{"compound": "Hf2TiVO8", "space_group": "P2", "method": "MACE-MPA-0 (machine-learned potential)", "atomic volume [Å³/atom]": 12.9}
{"compound": "Zn6ZrHf", "space_group": "I4mm", "method": "PET-OMat-S (machine-learned potential)", "remark": "without LO-TO splitting", "highest phonon wavenumber at q = 0 (without LO–TO splitting) [cm^-1]": 212}
{"compound": "MgEu2O3", "space_group": "Immm", "system": "-0.8% biaxial strain parallel to (010)", "method": "DFT-PBEsol", "a-axis lattice constant [Å]": 3.256, "length of lattice vector b [Å]": 4.876, "lattice constant c [Å]": 10.15, "D_calc [g/cm3]": 7.752, "avg. NN distance r_NN [Å]": 2.266, "smallest first-neighbour distance of europium [Å]": 2.365}
{"compound": "MgCdSSe", "space_group": "P3m1", "method": "MACE-MPA-0 (machine-learned potential)", "atomic volume [Å³/atom]": 26.7}
{"compound": "MoWHf2N4", "space_group": "P4mm", "method": "PET-OMat-S (machine-learned potential)", "atomic volume [Å³/atom]": 10.9}
{"compound": "HfTi3O8", "space_group": "I4/mmm", "method": "DFT-PBE", "atomic volume [Å³/atom]": 9.8}
{"compound": "titanium nickelide", "space_group": "Pmma", "system": "under an applied pressure of 9 GPa", "method": "DFT (LDA)", "density of states N(E) averaged over approximately E_F ± 0.2 eV [states/eV per atom]": 0.955, "⟨v_F⟩ [10⁵ m/s]": 2.972, "relative enthalpy ΔH (vs. CsCl-type) [meV atom⁻¹]": -47.24}
{"compound": "W2MoN3", "space_group": "R3", "method": "DFT-PBE", "density of states N(E) averaged over approximately E_F ± 0.4 eV [states/eV per atom]": 0.658}
{"compound": "SnMnAg2S4", "space_group": "I-42m", "system": "+2% biaxial strain parallel to (001), zero out-of-plane strain", "method": "DFT-PBEsol", "maximum local spin moment [Bohr magnetons]": 4.149, "energy relative to the unstrained structure [meV atom⁻¹]": 6.616, "mean biaxial stress (tension positive) [GPa]": 2.398}
{"compound": "zinc-blende InP", "space_group": "F-43m", "system": "-2% biaxial strain in the (001) plane", "method": "Vashishta (force field)", "energy relative to the unstrained structure [meV atom⁻¹]": 6.227, "mean biaxial stress (tension positive) [GPa]": -1.997}
{"compound": "Al2InBN4", "space_group": "Pm", "method": "DFT-PBE", "ΔH_f [eV/atom]": -0.60}
{"compound": "GaScYN3", "space_group": "P3m1", "method": "PET-OMAD-S (machine-learned potential)", "lowest optical phonon frequency at Γ (imaginary shown as negative) [cm^-1]": 93.95}
{"compound": "Na4AlVO6", "space_group": "F222", "method": "DFT-PBE", "ΔH_f [eV/atom]": -2.10}
{"compound": "FeRuBr6", "system": "ultrathin sheet, biaxial in-plane strain ε = +0.8%", "method": "DFT-PBEsol", "remark": "doubtful", "net magnetization [μB/atom]": 0.47}
{"compound": "rhombohedral perovskite LaGaO3", "system": "+1.2% biaxial strain parallel to (0001)", "method": "DFT-PBE", "remark": "without LO-TO splitting", "highest phonon wavenumber at q = 0 (without LO–TO splitting) [cm^-1]": 639}
{"compound": "SiGe5N8", "space_group": "Pm", "system": "-0.8% biaxial strain parallel to (001)", "method": "SevenNet-l3i5+D3(BJ) (machine-learned potential)", "atomic volume [Å³/atom]": 12.0}
{"compound": "NiK2As2", "space_group": "Cmcm", "system": "+2.4% biaxial strain parallel to (100)", "method": "DFT (LDA)", "remark": "doubtful: the gap is so narrow that the bands may be inverted", "m_e* [m_0]": 0.22}
{"compound": "aluminium nitride", "space_group": "P63/mmc", "method": "PBE+D3", "bulk elastic modulus [GPa]": 248, "measured": "AlN (P63mc): bulk modulus = 200 GPa"}
{"compound": "Ta3HfC4", "space_group": "C2/m", "method": "DFT (r2SCAN)", "density of states N(E) averaged over approximately E_F ± 0.2 eV [states/eV per atom]": 0.274}
{"compound": "AlGaIn6N8", "space_group": "P3m1", "system": "-1.5% [0001] uniaxial strain", "method": "DFT-PBEsol", "harmonic mean of the directional hole effective masses [m_0]": 0.159, "energy relative to the unstrained structure [meV atom⁻¹]": 2.187, "uniaxial stress (tension positive) [GPa]": -3.131}
{"compound": "Hg2ZnTe3", "space_group": "C2", "system": "+1% biaxial strain in the (001) plane", "method": "GLLB-SC", "remark": "doubtful", "harmonic mean of the directional hole effective masses [m_0]": 0.567}
{"compound": "LiBiCl4", "system": "sheet", "method": "DFT-PBEsol", "VBM depth below vacuum [eV]": 7.54}
{"compound": "Al2CoRu", "space_group": "P4/mmm", "method": "vdW-DF-C09", "density of states N(E) averaged over approximately E_F ± 0.2 eV [states/eV per atom]": 0.546, "⟨v_F⟩ [10⁵ m/s]": 3.994}
{"compound": "CrWCN", "space_group": "I-4m2", "method": "DFT-PBEsol", "a-axis lattice constant [Å]": 4.210, "lattice constant c [Å]": 8.465, "D_calc [g/cm3]": 11.59, "avg. NN distance r_NN [Å]": 2.065, "smallest first-neighbour distance of carbon [Å]": 2.051, "d_max from C to its first coordination shell [Å]": 2.181}
{"compound": "SnSe2", "system": "sheet", "method": "DFT-PBEsol", "VBM depth below vacuum [eV]": 5.98}
{"compound": "Al3PAsSb", "space_group": "Imm2", "method": "DFT-PBE", "harmonic mean of the directional hole effective masses [m_0]": 0.235, "G_Hill [GPa]": 37.11, "Young's modulus (Voigt–Reuss–Hill average) [GPa]": 93.41, "polycrystalline Poisson's ratio ν (Hill average)": 0.258, "empirically predicted hardness H_V [GPa]": 5.604}
{"compound": "α-quartz silicon(IV) oxide", "space_group": "P3121", "method": "CHGNet 0.3.0 (machine-learned potential)", "elastic stiffness constant C44 [GPa]": 43.40, "polycrystalline Poisson's ratio ν (Hill average)": 0.172, "aggregate compressional wave velocity V_P [km s⁻¹]": 6.297, "transverse wave speed c_T in a polycrystalline solid [km s⁻¹]": 3.962, "Debye temperature Θ_D from the average sound velocity [K]": 541.1, "measured": "C44 = 58.2 GPa (experiment quoted from Kushibiki et al.), Poisson's ratio = 0.082 (trigonal, polycrystal, 293 K), longitudinal speed of sound = 5900 m/s, or 5.9 km/s (quartz), transverse speed of sound = 4.09 km/s (295 K, Voigt-Reuss-Hill average of measured elastic constants), Debye temperature = 602 K (hexagonal, from elastic constants, from elastic data)"}
{"compound": "AuCuAl4", "space_group": "Cccm", "system": "-1.2% uniaxial strain along [100]", "method": "MACE-MPA-0 (machine-learned potential)", "atomic volume [Å³/atom]": 16.2}
{"compound": "NiCoRu2", "space_group": "P-6m2", "method": "SevenNet-0 (machine-learned potential)", "elastic stiffness constant C44 [GPa]": 53.93, "polycrystalline Poisson's ratio ν (Hill average)": 0.391, "aggregate compressional wave velocity V_P [km s⁻¹]": 5.373, "transverse wave speed c_T in a polycrystalline solid [km s⁻¹]": 2.275, "Debye temperature Θ_D from the average sound velocity [K]": 330.1}
{"compound": "Ga2In2P2SbAs", "space_group": "Cm", "method": "PET-MAD-S 1.6 (machine-learned potential)", "ΔH_f [eV/atom]": -0.33}
{"compound": "Sc4ZnMgO8", "space_group": "F-43m", "system": "uniaxial strain ∥ [001]: +2.4%, transverse dimensions constant", "method": "rigid-ion Morse (force field)", "energy relative to the unstrained structure [meV atom⁻¹]": 5.050, "uniaxial stress (tension positive) [GPa]": 5.587}
{"compound": "ScTiO3", "space_group": "P3m1", "system": "under an applied pressure of 5 GPa", "method": "DFT (r2SCAN)", "net magnetization [μB/atom]": 0.20}